K₂ZnS₂ [Ibam, No. 72]; PBEsol (remark: without LO-TO splitting); highest zone-center phonon frequency 305 cm-1
K₂BrI [R3̄m, No. 166]; optB88-vdW (remark: without LO-TO splitting); highest zone-center phonon frequency 142 cm-1
ZrWVN₂ [Cc, No. 9]; PBEsol (remark: without LO-TO splitting); highest zone-center phonon frequency 654 cm-1
cesium magnesium iodide (CsMgI₃) [P6₃/mmc, No. 194]; PET-OMat-S (machine-learned potential) (remark: without LO-TO splitting); highest zone-center phonon frequency 255 cm-1
L21 Co₂FeAl, uniaxial strain ε = -0.75% along [111]; SevenNet-0 (machine-learned potential) (remark: without LO-TO splitting); highest zone-center phonon frequency 320 cm-1
Mo₂IrSi₃ [P4/mmm, No. 123], +3% biaxial (110) strain at constant perpendicular cell length; PBEsol (remark: without LO-TO splitting); highest zone-center phonon frequency 333 cm-1
Nb₂W₂CN₃ [P3m1, No. 156]; PET-MAD-S 1.6 (machine-learned potential) (remark: without LO-TO splitting); highest zone-center phonon frequency 690 cm-1
CsMg₄PAs₂ [P4/mmm, No. 123]; PBEsol (remark: without LO-TO splitting); highest zone-center phonon frequency 317 cm-1
copper metavanadate (CuV₂O₆) [P1̄, No. 2], uniaxial strain ε = -1% along [001]; PBEsol (remark: without LO-TO splitting); highest zone-center phonon frequency 941 cm-1
Cd₂ZnSe₃ [P3m1, No. 156]; r²SCAN (remark: without LO-TO splitting); highest zone-center phonon frequency 219 cm-1
chalcopyrite CuGaSe2 [I-42d], -0.5% biaxial strain in the (100) plane; PET-OMat-S (machine-learned potential) (remark: without LO-TO splitting); highest zone-center phonon frequency 231 cm-1; vs experiment: unstrained CuGaSe2 (I-42d): highest zone-centre phonon = 257 cm⁻¹ (polarised infrared reflectivity)
thallium hexafluoroantimonate (TlSbF₆) [R3̄, No. 148]; r²SCAN (remark: without LO-TO splitting); highest zone-center phonon frequency 629 cm-1
Ti2N [P-3m1], +2.4% shear strain between [11-20] and [1-100]; HSE03 (remark: without LO-TO splitting); highest zone-center phonon frequency 607 cm-1
FeCo2Ga [Fm-3m], +1.5% uniaxial strain along [111], other dimensions held; CHGNet 0.3.0 (machine-learned potential) (remark: without LO-TO splitting); highest zone-center phonon frequency 148 cm-1
NbTe₂IBr [P1̄, No. 2]; rVV10 (remark: without LO-TO splitting); highest zone-center phonon frequency 242 cm-1
Pb₅Se₇ [C2/m, No. 12], at the lattice parameters of Sn₅Se₇; r²SCAN (remark: without LO-TO splitting); highest zone-center phonon frequency 162 cm-1